According to GFN1-xTB (tight binding), Ni3 Pd1 Si4 (space group No. 6) (remark: doubtful: it relaxed to a cell whose proportions differ from the given one's by over 8%) has a mean atomic volume of 14 Å3/atom. According to DFT-PBEsol, ordered Cd0.5Hg0.5S0.5Se0.5 (space group No. 156) has a density ρ of 6.550 g/cc, an avg. NN distance rNN of 2.563 Å, a lattice parameter a of 4.238 Å, a c of 6.912 Å and a Hg-site bond length averaged over the 4 nearest neighbours of 2.593 Å. At the DFT-PBEsol level, Ag1 Al1 Cs2 H6 (space group No. 225) shows an electronic DOS in a window of about ±0.2 eV centered on the Fermi energy of 0.044 states/eV per atom. According to optB88-vdW, NbPtSe2Te2 (space group P2/m) has an electronic DOS in a window of about ±0.2 eV centered on the Fermi energy of 0.694 states/eV per atom. At the DFT-PBEsol level, Cu2 Hf1 Sc1 (space group No. 123) (under uniaxial strain of +1% in the [100] direction, other dimensions fixed) shows an avg. NN distance rNN of 2.767 Å, a distance from copper to the closest atom in its first coordination shell of 2.747 Å and a maximum distance from Cu to its first-shell neighbors of 3.368 Å. According to WC, Cu6 Pt1 (space group No. 166) has a mean atomic volume of 12 Å3/atom. At the DFT-PBEsol level, Ba1 Cu1 H6 In1 (space group No. 216) shows a mean atomic volume of 13 Å3/atom. At the DFT-PBEsol level, EuPdCdCu (space group F-43m) (remark: doubtful) shows an electronic DOS in a window of about ±0.2 eV centered on the Fermi energy of 1.263 states/eV per atom and an electron spin polarization in an energy window around EF of 70.28 %. According to DFT-PBEsol, Nb1 O8 V2 W1 (space group No. 35) ((100)-plane biaxial strain: -2.4%) has a net magnetization of 0.2 Bohr magnetons per atom. According to MACE-MPA-0+D3(BJ) (machine-learned potential), Al1 B3 N4 (space group No. 187) has a mean atomic volume of 11 Å3/atom. According to DFT (r2SCAN), As6 Ga1 In6 P1 (space group No. 160) has a formation energy of -0.4 eV atom⁻¹. According to DFT-PBE, ordered Ge0.5Sn0.5S0.5Se0.5 (space group No. 123) has an elastic stiffness c44 of 21.30 GPa, a Poisson's ratio from the Hill-averaged bulk and shear moduli of 0.253, a vL (polycrystal) of 4.345 km/s, a transverse acoustic velocity vT in polycrystalline form of 2.498 km/s and a Debye temperature from elastic wave velocities of 285.8 K. At the DFT-PBE level, Mo2 Si8 Ta1 W1 (space group No. 119) shows a calculated energy band gap of 0.0 eV. At the PET-MAD-S 1.6 (machine-learned potential) level, Mo2 Ta2 W1 (space group No. 12) ((001)-plane biaxial strain: +1%) shows a total energy per atom referenced to zero strain of 3.008 meV/atom and a mean in-plane normal stress in the tension-positive convention of 2.905 GPa. According to MACE-MPA-0 (machine-learned potential), Au1 Bi2 Cu1 S4 (space group No. 6) (+1.5% biaxial (001) strain at constant perpendicular cell length) has a total energy per atom referenced to zero strain of 4.222 meV/atom and a mean in-plane normal stress in the tension-positive convention of 1.853 GPa. According to PBE+D3(BJ), platinum ditelluride (space group No. 164) has an electronic DOS in a window of about ±0.2 eV centered on the Fermi energy of 0.434 states/eV per atom, a Drude ħω_p (rms average over x, y and z) of 5.024 eV, an intraband plasma energy for polarisation parallel to the basal plane of 5.215 eV, a c-axis unscreened plasma energy of 4.620 eV, a ρ0λ averaged over transport directions of 15.27 10⁻¹⁶ Ω m² and an in-plane ρ0 × λ (⊥ c) of 14.72 10⁻¹⁶ Ω m². Experiment gives PtTe2 (P-3m1) a plasma energy of 3.43 eV (in the basal plane, at 10 K, from infrared reflectivity, on a single crystal).